Calculations on MgFeGaO4 (space group Imma, orthorhombic) with r²SCAN+U yield a volume of 11 Å³/atom.
Calculations on vuagnatite (CaAlSiO4(OH)) with r2SCAN yield an enthalpy of formation of -2.9 eV/atom.
With derived from diffusion Monte Carlo on cohesion (with LDA's fixed nodes) and from the RPA on formation and cohesion (on r²SCAN's orbitals), we obtain for Ba4AsBr5 (space group Immm, orthorhombic) an amount by which the random phase approximation underestimates the cohesive energy of 0.23 eV/atom.
Calculations on LiMn(CO3)2 (space group P-1, triclinic) with r2SCAN yield a volume of 9 Å³/atom.
Calculations on silver hexathiohypodiphosphate (space group P2_12_12_1, orthorhombic) with HSE06 yield a magnetic moment per atom of 0.0 Bohr magnetons per atom.
With r2SCAN, we obtain for Sc2ZnN (space group Cmcm) a ρ of 4.67 g/cm3, a formation energy ΔEcp relative to the most competing phases of 56 meV per atom, a cohesive energy of 4.82 eV/atom and a Fermi-level density of states of 0.44 per eV per atom.
Calculations on the (110) surface of Ag2SnTeS2 (space group Cmc21) with r²SCAN+rVV10 (remark: perhaps lowered by a distortion) yield a specific surface energy of 0.4 J/m2.
With r2SCAN, we obtain for the (331) surface of Pd2MnSn (space group Fm-3m) a workfunction of 4.3 eV.
In experiments on KLiSi2O5 (P21), the volume is 12.99 Å³/atom (150 K, diffraction). With HSE06, we obtain for KLiSi2O5 (space group P2_1, monoclinic) a volume of 13 Å³/atom.
With r2SCAN, we obtain for Ba2CdRuO6 (space group Fm-3m, cubic) a magnetic moment per atom of 0.2 Bohr magnetons per atom.
With AFQMC on cohesion (with the RPA's size correction), we obtain for Cs2TeS4 (space group C2/m) an E_coh (AFQMC) of 3.029 eV/atom and a correlation share of E_coh of 55 %.
Calculations on TlBa2Cr2F11 (space group I4/mmm, tetragonal) with r²SCAN+U yield a magnetic moment per atom of 0.0 Bohr magnetons per atom.
Calculations on lithium indium telluride (space group I-42d, tetragonal) with HSE06+D3 yield an enthalpy of formation of -0.7 eV/atom.
Calculations on the (010) Mn2ZnN surface (space group Cmcm, orthorhombic) with r2SCAN yield a workfunction of 4.2 eV.
With HSE06, we obtain for gamma-eucryptite (LiAlSiO4) (space group Pc) a calculated min. direct gap of 7.10 eV.
When S (Fddd) is measured, the Young's modulus is 19.4 GPa. When S (orthorhombic, Fddd) is measured, the shear modulus is 5.3 GPa (single crystal, 298 K, isotropic average). With r²SCAN+rVV10, we obtain for sulphur (space group R-3, rhombohedral) a G of 9 GPa and an elastic modulus of 23 GPa.
With r²SCAN+rVV10, we obtain for Cd2ZnTe2Se (space group P3m1) a volume of 30 Å³/atom.
With r2SCAN, we obtain for HfRuP (space group P-62m, hexagonal) a volume of 15 Å³/atom.
With r²SCAN+rVV10, we obtain for CaLaO2(O2) (space group Cm, monoclinic) a G of 29 GPa and an elastic modulus of 77 GPa.
Calculations on CuHgTe2 (space group I-42d) with r2SCAN yield a G of 11 GPa and an elastic modulus of 32 GPa.
With HSE06, we obtain for MoBrCl3 (space group C2/m, monoclinic) a calculated min. direct gap of 0.86 eV.
Calculations on MnNi2 (space group P4/mmm, tetragonal) with r2SCAN yield a volume of 11 Å³/atom.
Calculations on NiIrO4 (space group P2/c) with r2SCAN yield a G of 97 GPa and an elastic modulus of 244 GPa.
With r²SCAN+rVV10, we obtain for the (100) olivine cadmium orthogermanate surface an IP of 6.2 eV.